When anti-CdCl2-type Y2C is calculated with HSE, the volume is 23 Å3/atom. In experiments on Y2C (R-3m), the volume is 22.71 Å³/atom (diffraction).